Computed values

Crystal & Symmetry & Case & Method & Result & experiment \\
\hline
TiNbCu2 & Pmmm & - & GGA-PBEsol & density 7.913 g/cm³; mean distance to the nearest neighbour 2.651 Å; lattice constant a 2.723 Å; lattice constant b 3.853 Å; lattice constant c 5.357 Å; mean distance from the Nb site to its 12 nearest neighbours 2.718 Å & - \\
Zr2TiB6 & R-3m & - & GGA-PBEsol & density 5.685 g/cm³; mean distance to the nearest neighbour 2.008 Å; lattice constant a 5.393 Å; lattice constant c 10.27 Å; mean distance from Ti to its 12 nearest neighbours 2.477 Å; mean distance from Zr to its 12 nearest neighbours 2.484 Å & - \\
CoPtCuAl3 & P4mm & - & GGA-PBEsol & density 8.595 g/cm³; mean distance to the nearest neighbour 2.528 Å; lattice constant a 2.933 Å; lattice constant c 8.946 Å; mean distance from the Cu site to its 8 nearest neighbours 2.562 Å & - \\
D022 TaNi3 & - & - & GGA-PBEsol & density 12.45 g/cm³; mean distance to the nearest neighbour 2.537 Å; lattice constant a 3.588 Å; lattice constant c 7.399 Å; mean distance from the Ta site to its 12 nearest neighbours 2.563 Å & a = 3.627, c = 7.455 Å (D022) \\
rock-salt scandium monoselenide & Fm-3m & under uniaxial strain of +1.5% in the [110] direction & GGA-PBEsol & density 5.219 g/cm³; mean distance to the nearest neighbour 2.696 Å; shortest distance from Se to its first shell of neighbours 2.696 Å; longest distance from Se to its first shell of neighbours 2.705 Å; mean transverse strain -0.510 % & - \\
Ruddlesden-Popper Ba2ZrO4 & I4/mmm & - & GGA-PBEsol & density 6.152 g/cm³; mean distance to the nearest neighbour 2.238 Å; lattice constant a 4.173 Å; lattice constant c 13.32 Å; mean distance from the Zr site to its 6 nearest neighbours 2.095 Å & a = 4.205, c = 13.587 Å (diffraction) \\
TiGeO4 & Cmmm & - & GGA-PBEsol & density 5.165 g/cm³; mean distance to the nearest neighbour 1.910 Å; lattice constant a 6.394 Å; lattice constant b 6.420 Å; lattice constant c 2.890 Å; mean distance from the Ti site to its 6 nearest neighbours 1.945 Å & - \\
cadmium telluride & - & -1.2% equibiaxial strain in (001) & GGA-PBEsol & density 5.873 g/cm³; mean distance to the nearest neighbour 2.804 Å; shortest distance from Te to its first shell of neighbours 2.804 Å; longest distance from Te to its first shell of neighbours 2.804 Å; strain normal to the (001) plane 1.609 % & unstrained CdTe (zincblende, F-43m): density = 5.87 g/cm³ \\
Sr4TeO3 & Pm-3m & - & GGA-PBEsol & density 4.703 g/cm³; mean distance to the nearest neighbour 2.853 Å; lattice constant a 5.706 Å; mean distance from O to its 6 nearest neighbours 2.853 Å; mean distance from Te to its 6 nearest neighbours 2.853 Å & - \\
antifluorite potassium telluride & - & - & GGA-PBEsol & density 2.573 g/cm³; mean distance to the nearest neighbour 3.507 Å; lattice constant a 8.099 Å; mean distance from the K site to its 4 nearest neighbours 3.507 Å & density = 2.52 g/cm³ (fluorite, pycnometric), a = 8.168 Å (antifluorite) \\
CaSn2Sb2 & P-3m1 & - & GGA-PBEsol & density 5.600 g/cm³; mean distance to the nearest neighbour 3.073 Å; lattice constant a 5.251 Å; lattice constant c 6.469 Å; mean distance from the Sn site to its 4 nearest neighbours 3.042 Å & - \\
HfRh3 & Pm-3m & -3.6% biaxial strain in the (001) plane & GGA-PBEsol & density 14.19 g/cm³; mean distance to the nearest neighbour 2.655 Å; shortest distance from Rh to its first shell of neighbours 2.655 Å; longest distance from Rh to its first shell of neighbours 2.760 Å; strain normal to the (001) plane 3.898 % & - \\
TiAgIr2 & P4/mmm & - & GGA-PBEsol & density 15.33 g/cm³; mean distance to the nearest neighbour 2.724 Å; lattice constant a 3.947 Å; lattice constant c 3.756 Å; mean distance from the Ir site to its 12 nearest neighbours 2.747 Å & - \\
TiNb3 & P4/mmm & - & GGA-PBEsol & density 7.874 g/cm³; mean distance to the nearest neighbour 2.812 Å; lattice constant a 3.258 Å; lattice constant c 6.487 Å; mean distance from the Nb site to its 8 nearest neighbours 2.814 Å & - \\
lithium fluoride & - & under uniaxial strain of +0.5% in the [001] direction & GGA-PBEsol & density 2.673 g/cm³; mean distance to the nearest neighbour 2.001 Å; shortest distance from Li to its first shell of neighbours 2.001 Å; longest distance from Li to its first shell of neighbours 2.013 Å; mean transverse strain -0.130 % & unstrained LiF (Fm-3m): density = 2.64 g/cm³ (single crystal, 295.4 K) \\
palladium & - & - & GGA-PBEsol & density 12.14 g/cm³; mean distance to the nearest neighbour 2.741 Å; lattice constant a 3.876 Å; mean distance from the Pd site to its 12 nearest neighbours 2.741 Å & density = 12 g/cm³ (near STP), a = 3.88 Å \\